DFT results

BaSr3Zr4O12 in I4mm was studied in r2SCANh, where its volume equals 14.2 Å³/atom.
tetragonal Zn₂SiSe₄ in I4̄2m, #121 was studied in r2SCAN+rVV10, where its volume equals 23.5 Å³/atom.
CdAu2O4 in I41/a was studied in r2SCAN+U, where its volume equals 12.7 Å³/atom.
Within DFT-r2SCAN, monoclinic KSrBP₂O₈ in Cc, #9 is found to have a volume of 13.7 Å³/atom.
Within DFT-r2SCAN, orthorhombic perovskite CaHfO₃ is found to have a volume of 12.7 Å³/atom.
Within DFT-r2SCAN, orthorhombic Sr₂Au in Pnnm, #58 is found to have a volume of 41.6 Å³/atom.
Within r2SCANh, tetragonal Zn₂SiS₄ in I4̄2m, #121 is found to have a volume of 20.7 Å³/atom.
Within DFT-r2SCAN, ScNi2 in Fd-3m is found to have a volume of 13.4 Å³/atom. In experiments on it, the volume is 13.84 Å³/atom (diffraction).
monoclinic Zr₆C₂N in C2/m, #12 was studied in DFT-r2SCAN, where its volume equals 16.9 Å³/atom.
orthorhombic LaCu₃ in Cmcm, #63 was studied in DFT-r2SCAN, where its volume equals 17.6 Å³/atom.
Within DFT-PBEsol, orthorhombic TiNbO₄ in Cmmm, #65 is found to have a volume of 11.0 Å³/atom.
Within rev-vdW-DF2, monoclinic PaCl₅ in C2/c, #15 is found to have a volume of 30.1 Å³/atom. As measured, PaCl5 (C2/c) has a volume of 30.38 Å³/atom (diffraction).